Computed values

| crystal | symmetry | case | measured | functional | result |
|---|---|---|---|---|---|
| Sr3Si2Sb4 | C2/c | S substituting for Sb (next to 1 Si), 1 in 16 | - | r²SCAN | lattice parameter a 9.703 Å; cell parameter along the b axis 18.10 Å; lattice parameter c 7.901 Å; average nearest-neighbor distance at the doped site 2.229 Å; change in average atomic volume -1.783 % |
| scandium chloride | R-3 | biaxially strained by +1.5% in the (0001) plane | unstrained ScCl3 (DO5, R-3): a = 6.39, c = 17.82 Å | PBE+D3(BJ) | lattice parameter a 6.447 Å; lattice parameter c 17.62 Å |
| HgAl2S4 | Fd-3m | - | a = 10.28 Å (spinel, metastable high-pressure phase) | PBE | lattice parameter a 10.40 Å |
| barium strontium copper oxide BaSrCuO3 | C2/m | - | - | PBE | lattice parameter a 13.63 Å; cell parameter along the b axis 3.697 Å; lattice parameter c 8.156 Å; mass per unit volume 5.703 g/cm^3; avg. NN distance r_NN 2.199 Å; β (conventional cell) 107.5 ° |
| CoMgGeO4 | Imma | Na incorporated on the Mg sublattice (Na_Mg), substituted fraction x = 1/4 | - | PBEsol | lattice parameter a 5.893 Å; cell parameter along the b axis 5.880 Å; lattice parameter c 8.351 Å; doped-site bond distance d_avg, averaged over the 6 nearest neighbours 2.180 Å; change in average atomic volume 0.569 % |
| AgO4I | I-42m | Te incorporated on the I sublattice (Te_I), -1% biaxial strain in the (001) plane (indexed on the ordered cell), 25% Te doping | - | PBE | lattice parameter a 5.168 Å; lattice parameter c 7.843 Å; doped-site bond distance d_avg, averaged over the 4 nearest neighbours 1.861 Å; change in average atomic volume 1.999 % |
| TiSi | - | (100) film, about 10 Å thick | - | PBEsol | lattice parameter a 3.620 Å; cell parameter along the b axis 4.963 Å; avg. NN distance r_NN 2.442 Å; height difference Δz between the highest and lowest atoms 8.077 Å |
| magnesium copper phosphide MgCuP | Pnma | Ni incorporated on the Cu sublattice (Ni_Cu), substituted fraction x = 1/8 | - | r²SCAN | lattice parameter a 6.499 Å; cell parameter along the b axis 3.777 Å; lattice parameter c 7.060 Å; doped-site bond distance d_avg, averaged over the 4 nearest neighbours 2.378 Å; change in average atomic volume -1.278 % |
| indium gallium nitride InGa3N4 | P3m1 | Al incorporated on the Ga sublattice (Al_Ga) (site 3 of 3), substituted fraction x = 1/12 | - | PBE | lattice parameter a 3.296 Å; lattice parameter c 10.80 Å; doped-site bond distance d_avg, averaged over the 4 nearest neighbours 1.944 Å; change in average atomic volume -0.573 % |
| Cu2Bi2Al2S3Cl8 | P63/m | Sb substituting for Bi, 1 in 4 | - | PBE+D3(BJ) | lattice parameter a 6.533 Å; lattice parameter c 22.90 Å; doped-site bond distance d_avg, averaged over the 3 nearest neighbours 2.607 Å; change in average atomic volume -0.580 % |
| zinc blende SnGe | - | In incorporated on the Sn sublattice (In_Sn), x_In = 12.5% | - | LDA | lattice parameter a 6.052 Å; doped-site bond distance d_avg, averaged over the 4 nearest neighbours 2.585 Å; change in average atomic volume -0.286 % |
| Mo | Im-3m | - | a = 3.15 Å | PBE | lattice parameter a 3.158 Å |
| Sc2InN3 | P-3m1 | Si substituting for In, under +3% of biaxial strain in the (0001) plane ({111} on the underlying cubic axes), 1 in 4 | - | LDA | lattice parameter a 3.287 Å; lattice parameter c 7.441 Å; doped-site bond distance d_avg, averaged over the 6 nearest neighbours 2.059 Å; change in average atomic volume -1.667 % |
| Al2Ga2As3P | Pm | Fe incorporated on the Ga sublattice (Fe_Ga) (next to 2 As and 2 P), substituted fraction x = 1/8 | - | PBEsol | lattice parameter a 6.508 Å; cell parameter along the b axis 3.958 Å; lattice parameter c 6.843 Å; doped-site bond distance d_avg, averaged over the 4 nearest neighbours 2.361 Å; change in average atomic volume -0.485 % |
| yttrium rhodium silicide YRh2Si2 | I4/mmm | - | a = 4.018, c = 9.897 Å (powder, X-ray diffraction) | r²SCAN | lattice parameter a 4.043 Å; lattice parameter c 9.948 Å; mass per unit volume 7.167 g/cm^3; avg. NN distance r_NN 2.531 Å; closest atom–atom distance 2.387 Å |
| δ-WN | P-6m2 | Mn substituting for W, 1 in 18 | - | PBE | lattice parameter a 2.869 Å; lattice parameter c 2.888 Å; doped-site bond distance d_avg, averaged over the 6 nearest neighbours 2.242 Å; change in average atomic volume -0.446 % |
| hafnium zirconium titanium nitride HfZr3TiN5 | R3m | Nb incorporated on the Hf sublattice (Nb_Hf), substituted fraction x = 1/4 | - | r²SCAN | lattice parameter a 3.189 Å; lattice parameter c 38.93 Å; doped-site bond distance d_avg, averaged over the 6 nearest neighbours 2.267 Å; change in average atomic volume -0.410 % |
| AlB2-type HfB2 | P6/mmm | Se substituting for B, 1 in 16 | - | r²SCAN | lattice parameter a 3.191 Å; lattice parameter c 3.528 Å; doped-site bond distance d_avg, averaged over the 3 nearest neighbours 2.078 Å; change in average atomic volume 5.180 % |
| TaWN2 | P3m1 | Mo substituting for W, 25% Mo | - | LDA | lattice parameter a 3.032 Å; doped-site bond distance d_avg, averaged over the 4 nearest neighbours 2.044 Å; change in average atomic volume 0.144 % |
| Ti6BSi2 | P-62m | - | a = 6.801, c = 3.338 Å (diffraction) | PBEsol | lattice parameter a 6.727 Å; lattice parameter c 3.279 Å; mass per unit volume 4.576 g/cm^3; avg. NN distance r_NN 2.479 Å; mean Si–neighbor distance (9 nearest neighbors) 2.627 Å |
| NbPt2 intermetallic | Immm | - | a = 2.801, b = 3.951, c = 8.459 Å (diffraction, on the paper's own axes) | PBEsol | lattice parameter a 2.787 Å; cell parameter along the b axis 3.951 Å; lattice parameter c 8.452 Å; mass per unit volume 17.23 g/cm^3; avg. NN distance r_NN 2.783 Å; closest atom–atom distance 2.780 Å |
| gallium arsenide | P3m1 | Si incorporated on the Ga sublattice (Si_Ga), substituted fraction x = 1/18 | - | PBE | lattice parameter a 4.085 Å; lattice parameter c 6.664 Å; doped-site bond distance d_avg, averaged over the 4 nearest neighbours 2.425 Å; change in average atomic volume 0.482 % |
| hafnium niobium sulfide HfNbS4 | P-3m1 | Bi incorporated on the S sublattice (Bi_S) (next to 3 Nb), x_Bi = 6.25% | - | r2SCAN+D3(BJ) | lattice parameter a 3.505 Å; lattice parameter c 12.06 Å; doped-site bond distance d_avg, averaged over the 3 nearest neighbours 2.960 Å; change in average atomic volume 3.203 % |
| Zn2Mg2S3Se | Cm | with +1.6% equibiaxial strain parallel to (10-10) in the ordered crystal's frame | - | PBEsol | lattice parameter a 6.707 Å; cell parameter along the b axis 3.984 Å; lattice parameter c 13.16 Å |